optB88-vdW predicts that Cu2NiAl in Fm-3m has a formation energy of -0.2 eV/atom. r2SCAN gives BaAl2HfO6 in Imm2 a hole mass (harmonic mean over directions) of 1.237 m_e. WC predicts that O5Ta2 in Cmmm, #65 has a calculated band gap of 2.1 eV. When O5Ta2 (phase not stated) is measured, the band gap is 4.0 eV (n-type). PET-OMat-S (machine-learned potential) gives 3C-CSi (-1.5% (110) biaxial strain) a volume of 10 Å³/atom. Experiment gives unstrained CSi (F-43m) a volume of 10.35 Å³/atom (diffraction). PBE predicts that Pt3Si4W in Pm, #6 has a volume of 15 Å³/atom. LDA predicts that C2N2NbTa3 in P3m1, #156 (+2% axial strain along [0001] at fixed cross-section) has a density of states within about 0.2 eV of the Fermi level of 0.606 states/eV per atom. PW91 gives body-centered tetragonal In a density of states within about 0.2 eV of the Fermi level of 0.464 states/eV per atom and a mean Fermi velocity of 14.24 10⁵ m/s. PBEsol predicts that As3Cr4Na4P in Pmm2, #25 (+2.4% axial strain along [001] at fixed cross-section) has a magnetic moment of 0.7 μB/atom. PBE predicts that GeMg2O6Ti in R3, #146 has a hole mass (harmonic mean over directions) of 1.621 m_e. PW91 gives Ge2STe in Cm, #8 (-0.75% (100) biaxial strain) an energy relative to the unstrained cell of 0.836 meV/atom and a mean in-plane stress, positive in tension of -0.663 GPa. mBJ gives S3SeSn4 in Imm2, #44 (-3% axial strain along [100] at fixed cross-section) a calculated band gap of 0.3 eV. In experiments on SnS0.75Se0.25 (alloy, orthorhombic, Pnma), the smallest direct gap is 1.2 eV (film, UV-Vis transmission). PBE+D3(BJ) predicts that HfSeTe in P2/m, #10 (+2.4% axial strain in the [100] direction) has a longest distance from Te to its first shell of neighbours of 2.872 Å and a mean transverse strain of -0.193 %. PBEsol predicts that HfO8Ti2W in Pmm2, #25 (-0.75% (001) biaxial strain) has a volume of 17 Å³/atom. PET-MAD-S 1.6 (machine-learned potential) predicts that InGaSb2 in Cm has a volume of 26 Å³/atom. HSE06@PBE gives Hg2MgPbS4 in P3m1, #156 a calculated band gap of 1.3 eV. rSCAN gives Al2MnReSn2 in P-4m2, #115 (remark: doubtful: it includes the strain energy of another functional's geometry) a formation energy of -0.1 eV/atom. PBEsol predicts that Sn in Pm-3m, #221 has a volume of 28 Å³/atom. As measured, Sn (I41/amd) has a volume of 27.06 Å³/atom (298 K, diffraction). WC gives KLaO6Zr2 in Amm2, #38 a volume of 14 Å³/atom. GFN1-xTB (tight binding) predicts that Si3Sn in P-4m2, #115 (+0.75% axial strain in the [110] direction) has a lowest optical phonon at the zone centre (negative if imaginary) of 73.70 cm⁻¹. rev-vdW-DF2 predicts that a two-dimensional crystal of NbSe2 (+2% uniaxial strain along the shortest lattice vector) has a work function of 5.1 eV. PBE predicts that BrPRbSc in R3m, #160 has a shear modulus (Hill average) of 16.57 GPa, a Young's modulus (Hill average) of 42.50 GPa, an elastic constant C11 of 56.94 GPa, an elastic constant C12 of 24.85 GPa and an elastic constant C13 of 17.19 GPa. PBE+U gives Sr3PdCrO6 in C2/c a magnetic moment of 0.0 μB/atom. PBEsol predicts that Rb2KVF6 in Fm-3m (-1.2% uniaxial strain along [111]) has a density of states within about 0.2 eV of the Fermi level of 0.754 states/eV per atom, a spin polarisation near the Fermi level of 100 %, a largest spin moment on one atom of 1.841 μB, an energy relative to the unstrained cell of 0.236 meV/atom and a uniaxial stress, positive in tension of -0.295 GPa. GW (G0W0@PBE) gives S4SnTi in I-4, #82 (+1.5% axial strain in the [001] direction) a calculated band gap of 2.1 eV.